{"formula": "AgMgZn4", "sg": "P-6", "xc": "MS2", "remark": "doubtful: it includes the strain energy of another functional's geometry", "formation energy referenced to the P-62m phases of AgZn5 and AgMg5 [meV atom⁻¹]": -20.99}
{"formula": "VZn3", "sg": "Pm-3m", "xc": "PBEsol", "mass density [g/cm3]": 7.748, "mean nearest-neighbour distance [Å]": 2.655, "length of lattice vector a [Å]": 3.755, "average V-site bond length (12 nearest neighbors) [Å]": 2.655, "expt.": "a = 3.848 Å (diffraction)"}
{"formula": "VCoGe", "sg": "P6_3/mmc", "case": "(0001)-plane biaxial strain: -2.4%", "xc": "PET-OMAD-S (machine-learned potential)", "V/N [A^3/atom]": 12}
{"formula": "RbKPdBr3Cl", "sg": "Pm", "xc": "r2SCAN", "remark": "doubtful", "harmonic mean of the directional hole effective masses [m_e]": 3.415}
{"formula": "Zn5Se4Te", "sg": "Imm2", "xc": "r2SCAN", "bulk modulus K [GPa]": 61}
{"formula": "Ga2Al2BAs5", "sg": "R3m", "case": "(10-10)-plane biaxial strain: +0.5%", "xc": "r2SCAN", "frequency of the lowest Γ-point optical mode (negative values denote imaginary frequencies) [cm-1]": 47.99}
{"formula": "BiCuO4", "sg": "Cmmm", "case": "+1% biaxial strain in (001), no Poisson relaxation", "xc": "MGGAC", "near-Fermi-level density of states (DOS, window half-width ≈ 0.2 eV) [states/eV per atom]": 0.396}
{"formula": "MgCu6In", "sg": "P-6m2", "xc": "r2SCAN", "intrinsic resistivity at 300 K [uOhm cm]": 6}